Computed values

r²SCAN+rVV10 gives In2Al4Se3S3 (space group Cm) an atomic volume of 25.2 Å³ per atom.
MACE-MPA-0 (machine-learned potential) gives tetragonal Co4Si (space group I4/m, No. 87) an E_form of -0.21 eV per atom.
r²SCAN+rVV10 predicts that cubic TiRuIrAl (space group F-43m, No. 216) has an atomic volume of 13.9 Å³ per atom.
hybrid DFT (HSE06) predicts that orthorhombic Li2AgAuTiS4 (space group I222, No. 23) has a calculated bandgap energy of 2.16 eV.
DFT-PBEsol predicts that trigonal HfTaNbC3 (space group P3m1, No. 156) (biaxial ε∥ = +1.2%, (11-20) plane) has a density of states within about 0.2 eV of the Fermi energy of 0.297 states/eV per atom, a direction-averaged Drude plasma frequency of 5.732 eV, a bulk resistivity × MFP, directional mean of 11.03 10⁻¹⁶ Ω m², a ΔE vs. the undeformed cell of 6.281 meV/atom and a mean in-plane stress σ∥ (positive = tensile) of 7.324 GPa.
evGW@r²SCAN predicts that monoclinic ScAlN2 (space group P2/m, No. 10) has a calculated bandgap energy of 2.39 eV.
MACE-MPA-0 (machine-learned potential) predicts that tetragonal BaLaCuO4 (space group I4mm, No. 107) (biaxial ε∥ = +1%, (001) plane) has a wavenumber of the lowest-lying optical phonon at the Brillouin zone centre (negative if imaginary) of 82.36 cm⁻¹.
Experimentally, unstrained Rb2SnCl6 (Fm-3m) has a refractive index of 1.665 (powder, at 589 nm, grain immersion in white light). DFT (r2SCAN) gives vacancy-ordered double perovskite Rb2SnCl6 (space group Fm-3m, No. 225) (-1% [001] uniaxial strain) a wavenumber of the lowest-lying optical phonon at the Brillouin zone centre (negative if imaginary) of 27.28 cm⁻¹, an ε∞ (isotropic average) of 2.745, a n∞ (orientational average) of 1.657 and a ne − no of 0.000.
HISS predicts that orthorhombic GaTaO4 (space group Cmmm, No. 65) has a B0 of 237 GPa.
Experiment gives unstrained MgSe (halite type, Fm-3m) a refractive index of 2.48 (at 589 nm). Experiment gives unstrained MgSe (rock salt, Fm-3m) an electronic permittivity of 5.9. DFT-PBEsol gives zinc blende MgSe (+2.4% biaxial strain in (111), no Poisson relaxation) a wavenumber of the lowest-lying optical phonon at the Brillouin zone centre (negative if imaginary) of 250.3 cm⁻¹, an ε∞ (isotropic average) of 4.749, a n∞ (orientational average) of 2.179 and a ne − no of -0.005.
r²SCAN+D3(BJ) predicts that monoclinic Rb2Zn2OSe2 (space group C2/m, No. 12) has an εs of 9.1.
hybrid DFT (HSE06) predicts that Ir2SnGeTe8 (space group P-1) has an atomic volume of 27.0 Å³ per atom.
v2-sregTM predicts that monoclinic Na2LiTaO4 (space group Cm, No. 8) (remark: doubtful) has a mh* (harmonic average over directions) of 1.713 m₀.
DFT-PBEsol gives orthorhombic PdSe2F (space group C222_1, No. 20) (uniaxially strained by +3% along [100], zero transverse strain) a density of states within about 0.2 eV of the Fermi energy of 0.545 states/eV per atom, a ΔE vs. the undeformed cell of 4.120 meV/atom and a σ (uniaxial, tension positive) of 2.337 GPa.
DFT-PBEsol gives cubic RhCuAs (space group F-43m, No. 216) (remark: without LO-TO splitting) a highest phonon wavenumber at q = 0 (without LO–TO splitting) of 242 cm⁻¹.
GW (G0W0@r²SCAN) predicts that BaSrAl4O8 (space group P-31m) has a calculated bandgap energy of 6.99 eV.